anatase O2Ti, +4.5% shear strain between [100] and [001] by GW (G0W0 from PBE) -> calculated minimum vertical band gap 3.945 eV; vs observed: unstrained O2Ti (anatase, I41/amd): smallest direct gap 3.98 eV (experiment quoted from earlier work)
orthorhombic BaO6PbTi2 [Amm2], at 6 GPa by DFT-PBEsol -> mean atomic volume 12.1 Å3/atom
orthorhombic O2Si [P2_12_12_1], -1.5% biaxial strain in the (100) plane by PET-OMAD-S (machine-learned potential) -> mean atomic volume 14.3 Å3/atom; vs observed: unstrained O2Si (P212121): volume 15.57 Å³/atom (diffraction)
24R-CSi, +3% biaxial strain in the (0001) plane by mBJ -> hole effective mass mh* harmonically averaged over directions 0.532 m_e; vs observed: CSi (6H, P63mc): hole mass 1 m_e (p-type, Hall measurements)
layered perovskite O4Sr2Ti by GW (G0W0 from PBEsol) -> calculated minimum vertical band gap 4.127 eV
ZnS [P63mc] by PET-OMat-S (machine-learned potential) -> mean atomic volume 20.2 Å3/atom; vs observed: volume 19.78 Å³/atom (16-layer polytype, diffraction)
monoclinic As2Ga3P [Cc] by DFT-PBE -> calculated band gap 0.61 eV
Cs2AgCrCl6 [P-3m1], -2% uniaxial strain along [11-20] by PET-OMat-S (machine-learned potential) -> E_strained − E_unstrained 0.709 meV/atom, uniaxial stress (tension positive) -0.380 GPa
tetragonal ordered Al0.5Ga0.5As [P4/mmm] by DFT-PBEsol -> K0 87 GPa
tetragonal ordered Cd0.5Hg0.5O [P4/mmm], +1.6% biaxial strain in the (001) plane by DFT-PBE -> ε⊥ (normal to the (001) plane) -2.064 %
rhombohedral ordered Hf0.5Zr0.5C [R-3m] by MS2 (remark: doubtful: it includes the strain energy of another functional's geometry) -> ΔEf -0.96 eV per atom
WSSe [P-6m2] by GFN1-xTB (tight binding) -> mean atomic volume 17.9 Å3/atom
L21 CuRh2Sn, +3.6% biaxial strain in the (001) plane, other dimensions held by DFT-PBE -> calculated band gap 0.00 eV
trigonal Au2Ge2Te5 [P-3m1], P-3m1 order with 14% unlike pairs by PET-OMat-S (machine-learned potential) (remark: doubtful: it includes the strain energy of another functional's geometry) -> relative energy vs. the P-3m1 ordering with 29% heteroatomic pairs -15.29 meV/atom
orthorhombic Ag7Cd [Cmmm], +2% biaxial strain in the (010) plane, other dimensions held by PET-OMat-S (machine-learned potential) -> E_strained − E_unstrained 7.674 meV/atom, average in-plane stress (tensile positive) 3.091 GPa
hexagonal S2W [P6_3/mmc], -1% biaxial strain in the (0001) plane by DFT (LDA) -> calculated band gap 0.86 eV; vs observed: unstrained S2W (P63/mmc): band gap 1.32 eV (indirect, bulk)
cubic GeHfO6Sr2 [Fm-3m] by DFT-PBE -> ΔEf -2.78 eV per atom
orthorhombic BiCu6Zn [Pmm2], +1% biaxial strain in the (010) plane by DFT-PBE -> average DOS within approximately ±0.2 eV of the Fermi level 0.295 states/eV per atom, E_strained − E_unstrained 0.514 meV/atom, average in-plane stress (tensile positive) 0.776 GPa
fcc Co by DFT-PBEsol (remark: doubtful) -> mean atomic volume 10.0 Å3/atom; vs observed: volume 11.13 Å³/atom (291 K, diffraction)
rhombohedral CdCoO2 [R-3m], -3.6% biaxial strain in the (11-20) plane by MACE-MPA-0 (machine-learned potential) -> E_strained − E_unstrained 24.53 meV/atom, average in-plane stress (tensile positive) -9.242 GPa
Cl2I2MnPb, two-dimensional crystal, +2.4% biaxial strain in its plane by revPBE (remark: doubtful) -> CBM effective mass 2.66 m_e
orthorhombic Al10Ba10InSn [Pmm2] by MACE-MPA-0 (machine-learned potential) -> ΔEf -0.32 eV per atom
trigonal HfSSe3V [P3m1], spins alternating (10-10) planes by PBE+D3(BJ) (remark: doubtful) -> max. atomic spin moment ms 0.070 Bohr magnetons
VGe2As, sheet, -1% biaxial strain in its plane by DFT-PBE -> WF 4.43 eV